Simulation summary

## Na2AcYS4 (P2/m)
LDA+SOC results
theoretical lowest direct bandgap: 2.287 eV

## Pb2SeTe (P-3m1, no. 164)
HSE06 results
theoretical lowest direct bandgap: 1.405 eV
measured: PbSe0.5Te0.5 (alloy, Fm-3m): band gap = 0.3 eV (300 K, optical gap)